Calculated properties

At the HSE06 level, a sheet of TiZrAs<sub>2</sub>Br<sub>2</sub> shows a calculated bandgap of 0.00 eV.
At the r2SCAN level, GaInLu<sub>2</sub>O<sub>6</sub> [P-6m2] shows a calculated bandgap of 2.37 eV.
At the PBE level, alpha-CoNaO<sub>2</sub> shows a calculated bandgap of 0.95 eV.
According to HSE03, SnSSe [P3m1] has a calculated bandgap of 0.00 eV. Experiment gives SnSSe (alloy, P-3m1) a band gap of 1.59 eV (nanostructure, diffuse reflectance).
At the PBE level, HfTa<sub>5</sub>C<sub>3</sub>Si<sub>3</sub> [Cm] (-3% biaxial strain in the (001) plane) shows a calculated bandgap of 0.00 eV.
According to PBEsol, NiCu<sub>3</sub> [Pm-3m] has a calculated bandgap of 0.00 eV. In experiments on Cu0.75Ni0.25 (alloy, Fm-3m), the band gap is 0 eV (metallic, no gap).
At the HSE06 level, LaLiSb<sub>2</sub>O<sub>7</sub> [I-4m2] shows a calculated bandgap of 1.65 eV.
According to B3LYP, In3GaSe3S [P3m1] (-4.5% biaxial strain in the (0001) plane) has a calculated bandgap of 2.45 eV.
According to PBE, ZnTlGaO4 [R3m] has a calculated bandgap of 0.35 eV.
According to AM05, monoclinic Sc₄In₄AlGaN₁₀ [Pm, #6] has a calculated bandgap of 1.70 eV.
At the optB88-vdW level, 1T-PtSe2 [P-3m1] (+1.5% biaxial strain in the (0001) plane) shows a calculated bandgap of 0.00 eV. Measurements on PtSe2 (1T, P-3m1) find a band gap of 0.62 eV (film, bilayer, scanning tunneling spectroscopy).
According to HSE06, a sheet of HfS<sub>2</sub> (+2.25% biaxial strain in its plane) has a calculated bandgap of 2.32 eV.
At the HSE06 level, GeSnO<sub>3</sub> [Pm-3m] (on the lattice of GeTiO3) shows a calculated bandgap of 3.34 eV.
According to GW (G0W0@PBE), AlIn<sub>3</sub>O<sub>6</sub> [R3] has a calculated bandgap of 2.81 eV.
At the LDA level, KLaTi2O6 [Amm2] (on the lattice of KLaZr2O6) shows a calculated bandgap of 2.33 eV.
At the PBE level, Ti<sub>3</sub>ZrO<sub>8</sub> [C222] (-1.6% uniaxial strain along [001]) shows a calculated bandgap of 2.31 eV.
According to PBEsol, TiSi3O8 [R-3m] (-1.5% biaxial strain in the (11-20) plane) has a calculated bandgap of 4.34 eV.
At the PBEsol level, rutile TiO<sub>2</sub> [P4<sub>2</sub>/mnm] (+1% biaxial strain in the (001) plane) shows a calculated bandgap of 1.89 eV. When unstrained TiO2 (rutile, P42/mnm) is measured, the band gap is 3.0 eV.
At the PBEsol level, Ni<sub>4</sub>Pt<sub>2</sub>FeMn [C2/m] (+2.25% uniaxial strain along [001]) shows a calculated bandgap of 0.00 eV.
At the r2SCAN level, CuAu-ordered Ga2PAs [P-4m2] shows a calculated bandgap of 1.55 eV. In the lab, GaP0.5As0.5 (alloy, F-43m) shows a band gap of 2.05 eV.
According to PBEsol, TaLaMg<sub>2</sub>O<sub>6</sub> [C2/m] has a calculated bandgap of 3.10 eV.
According to GW (G0W0@PBE), AlGaN<sub>2</sub> [P3m1] has a calculated bandgap of 4.31 eV.
According to GW (G0W0@PBEsol), wurtzite CuCl has a calculated bandgap of 1.47 eV. Experiment gives CuCl (phase not stated) a band gap of 3.43 eV (4.2 K).
At the PBEsol+D3 level, hcp Au [P63/mmc] (+0.5% biaxial strain in the (11-20) plane) shows a calculated bandgap of 0.00 eV. Experiment gives unstrained Au (phase not stated) a band gap of 0 eV (a metal, no gap).
At the r2SCAN level, 2H-AgCoO2 [P63/mmc] shows a calculated bandgap of 1.10 eV.
At the PBE level, MoW<sub>2</sub>Si<sub>6</sub> [C222] (+1.5% biaxial strain in the (100) plane) shows a calculated bandgap of 0.00 eV.
According to r2SCAN, rhombohedral perovskite NbKO<sub>3</sub> has a calculated bandgap of 2.75 eV.
At the LAK level, Cu<sub>2</sub>TaYSi<sub>4</sub> [P4mm] shows a calculated bandgap of 0.00 eV.
According to PBE+D3(BJ), AlB<sub>5</sub>N<sub>6</sub> [P-6m2] has a calculated bandgap of 2.39 eV.
According to HSE03, ScPS<sub>4</sub> [I-4] has a calculated bandgap of 2.40 eV.
At the PBE level, CoZrH<sub>3</sub> [Cmcm] (+2.25% shear strain between [001] and [010]) shows a calculated bandgap of 0.00 eV.
According to r2SCAN, a sheet of GeSb<sub>2</sub>Te<sub>4</sub> (+1% uniaxial strain in its plane, at right angles to a shortest lattice vector) has a calculated bandgap of 0.45 eV.